When a neutral Sc-on-Al antisite in ScAl2N3 (Immm) (30-atom cell) is calculated with DFT-LDA, the computed largest Eg near the Fermi energy is 0.968 eV and the computed energy of the lowest unoccupied state relative to the highest occupied state is 0.968 eV.
When oxygen at the nitrogen position (O_N) (site 4 of 4) in ScAl₅N₆ (R3) (1 in 12) is calculated with HSE03 (remark: doubtful: the moment doesn't fit the electron count, so bands are partly filled on this k-mesh), the computed largest Eg near the Fermi energy is 3.673 eV, the computed energy of the lowest unoccupied state relative to the highest occupied state is 0.000 eV, the total spin moment ms of the cell is 0.750 μ_B and the largest single-site spin moment (m_max) is 0.119 μ_B.
When a neutral vacancy on the zinc sublattice (V_Zn) in Zn₂SSe (P4̄m2) (under -0.8% of biaxial strain in the (001) plane, 32-atom cell) is calculated with DFT-LDA (remark: doubtful: the moment doesn't fit the electron count, so bands are partly filled on this k-mesh), the computed largest Eg near the Fermi energy is 1.642 eV and the computed energy of the lowest unoccupied state relative to the highest occupied state is 0.000 eV.
We ran HSE06 hybrid DFT on a neutral vacancy on the selenium sublattice (V_Se) in a sheet of Zr₃S₄Se₂ (27-atom cell) and found that its computed largest Eg near the Fermi energy is 1.375 eV, its computed energy of the lowest unoccupied state relative to the highest occupied state is 0.392 eV and its largest single-site spin moment (m_max) is 0.200 μ_B.
We ran DFT (PBE) on a neutral vacancy on the oxygen sublattice (V_O) (next to 2 Al) in Pb₂AlTaO₆ (P4/mmm) (30-atom cell) and found that its computed largest Eg near the Fermi energy is 1.220 eV and its computed energy of the lowest unoccupied state relative to the highest occupied state is 0.000 eV.
When a neutral hydrogen interstitial defect (Hᵢ) in Ge₃Si₃N₈ (P6̄) (28-atom cell) is calculated with RPBE, the computed largest Eg near the Fermi energy is 2.888 eV and the computed energy of the lowest unoccupied state relative to the highest occupied state is 0.000 eV.
As measured, undoped Li2O (Fm-3m) has a band gap of 8.0 eV. We ran PW91 on a neutral native oxygen interstitial (Oᵢ) in antifluorite Li₂O (48-atom cell) and found that its computed largest Eg near the Fermi energy is 4.212 eV and its computed energy of the lowest unoccupied state relative to the highest occupied state is 4.212 eV.
When Pb substituting for In (next to 1 Ga, 2 S and 1 Se) in In2Ga2S3Se (Pm) (1 in 8) is calculated with DFT (PBEsol), the computed largest Eg near the Fermi energy is 0.862 eV and the computed energy of the lowest unoccupied state relative to the highest occupied state is 0.082 eV.
We ran DFT-LDA on nitrogen at the sulfur position (N_S) (site 2 of 2) in Ge₄S₂SeTe (Pm) (25% N) and found that its computed largest Eg near the Fermi energy is 0.387 eV and its computed energy of the lowest unoccupied state relative to the highest occupied state is 0.000 eV.
When K₂Se₃ (Cc) is calculated with HSE06@PBE, the computed largest Eg near the Fermi energy is 1.502 eV and the computed energy of the lowest unoccupied state relative to the highest occupied state is 1.502 eV.
We ran DFT (PBE) on gold at the zinc position (Au_Zn) in ScZnInO₄ (R3m) (1 in 4) and found that its computed largest Eg near the Fermi energy is 0.689 eV and its computed energy of the lowest unoccupied state relative to the highest occupied state is 0.135 eV.
When In3Ga2P3As2 (Cm) is calculated with MS2, the computed largest Eg near the Fermi energy is 0.558 eV and the computed energy of the lowest unoccupied state relative to the highest occupied state is 0.558 eV.
We ran HSE06@PBE on MgZn₅S₃Se₃ (P3m1) and found that its computed largest Eg near the Fermi energy is 2.717 eV and its computed energy of the lowest unoccupied state relative to the highest occupied state is 2.717 eV.
We ran HSE06@PBE on arsenic at the antimony position (As_Sb) (site 4 of 8) in In₃Al₅Sb₈ (Pm) (1 in 16) and found that its computed largest Eg near the Fermi energy is 0.836 eV and its computed energy of the lowest unoccupied state relative to the highest occupied state is 0.836 eV.
As measured, undoped Ba2ZrTiO6 (alloy, Pm-3m) has a band gap of 3.3 eV (diffuse reflectance). We ran LDA+U on tantalum at the titanium position (Ta_Ti) in Ba₂ZrTiO₆ (P4mm) (1 in 4) and found that its computed largest Eg near the Fermi energy is 2.559 eV and its computed energy of the lowest unoccupied state relative to the highest occupied state is 0.000 eV.
We ran DFT (PBEsol) on a neutral hydrogen interstitial defect (Hᵢ) in Y₂ScAlO₆ (P6̄m2) (30-atom cell) and found that its computed largest Eg near the Fermi energy is 1.806 eV and its computed energy of the lowest unoccupied state relative to the highest occupied state is 0.402 eV.
When a neutral Al-on-As antisite (site 3 of 7) in Ga4Al3As7 (Cm) (42-atom cell) is calculated with HSE03, the computed largest Eg near the Fermi energy is 0.735 eV, the computed energy of the lowest unoccupied state relative to the highest occupied state is 0.000 eV and the largest single-site spin moment (m_max) is 0.130 μ_B.
When silver at the silicon position (Ag_Si) (site 1 of 2) in GeSi₃O₈ (Cmmm) (1 in 6) is calculated with DFT-LDA, the computed largest Eg near the Fermi energy is 2.079 eV and the computed energy of the lowest unoccupied state relative to the highest occupied state is 0.000 eV.
When Al substituting for Ge in Ba2ZnGe2O7 (P-421m) (1 in 4) is calculated with r2SCAN meta-GGA, the computed largest Eg near the Fermi energy is 3.604 eV and the computed energy of the lowest unoccupied state relative to the highest occupied state is 0.000 eV.
We ran HSE06@PBE on a neutral O vacancy (next to 2 Zr) in Ba2ZrHfO6 (P4/mmm) (30-atom cell) and found that its computed largest Eg near the Fermi energy is 3.643 eV and its computed energy of the lowest unoccupied state relative to the highest occupied state is 1.079 eV.
As measured, WMoS2Se2 (alloy, P63/mmc) has an optical gap of 1.74 eV (nanostructure, UV-Vis absorbance). We ran HSE06 hybrid DFT on WMoS₂Se₂ (P6̄m2) and found that its computed largest Eg near the Fermi energy is 1.509 eV and its computed energy of the lowest unoccupied state relative to the highest occupied state is 1.509 eV.
When lead at the indium position (Pb_In) in In₂AlP₂Sb (I4̄m2) (1 in 10) is calculated with HSE06+D3(BJ) (remark: doubtful), the computed largest Eg near the Fermi energy is 0.341 eV and the total spin moment ms of the cell is 1 μ_B.
When a neutral selenium-on-tellurium antisite (Se_Te) (next to 3 Cd and 1 Zn) in Cd₅ZnSe₃Te₃ (Cm) (36-atom cell) is calculated with HSE06@PBE, the computed largest Eg near the Fermi energy is 1.183 eV and the computed energy of the lowest unoccupied state relative to the highest occupied state is 1.183 eV.
When cadmium at the zinc position (Cd_Zn) in defect chalcopyrite ZnGa₂S₄ (1 in 5) is calculated with PBEsol+D3, the computed largest Eg near the Fermi energy is 2.455 eV and the computed energy of the lowest unoccupied state relative to the highest occupied state is 2.455 eV.